- rhombohedral GeSe: derived from G0W0@r2SCAN computed band gap by G0W0 0.64 eV [lab value: GeSe (orthorhombic, Pnma): band gap = 1.16 eV]
- monoclinic ScP5 (P2_1/m): derived from G0W0@r2SCAN computed band gap by G0W0 0.71 eV
- AlSnO3 (P-31m): derived from G0W0@r2SCAN computed band gap by G0W0 4.42 eV
- monoclinic SbTeI (C2/m): derived from G0W0@r2SCAN computed band gap by G0W0 1.39 eV [lab value: SbTeI (phase not stated): optical gap = 1.25 eV (along c, light polarised E parallel to c)]
- alpha-SnSe (Pnma): derived from G0W0@r2SCAN computed band gap by G0W0 0.90 eV [lab value: band gap = 0.9 eV (orthorhombic GeS type)]
- InZrCl4F (C2/m), gap: G0W0, wavelength: 230, thickness: 500: derived from G0W0@r2SCAN computed band gap by G0W0 4.63 eV
- trigonal RbTiIO6 (P312): derived from G0W0@r2SCAN computed band gap by G0W0 4.50 eV
- monoclinic ScAsP4 (P2_1/m): derived from G0W0@r2SCAN computed band gap by G0W0 0.73 eV